1. T2-Al<sub>2</sub>MgC<sub>2</sub>: GGA-PBEsol average volume per atom 11.4 Å^3/atom [experimental value: volume = 11.49 Å³/atom (298 K, diffraction)]
2. V<sub>2</sub>O<sub>5</sub> (No. 12): r2SCAN+D3(BJ)-ATM relative energy E<sub>rel</sub> (reference: Pmmn structure) 165.4 meV/atom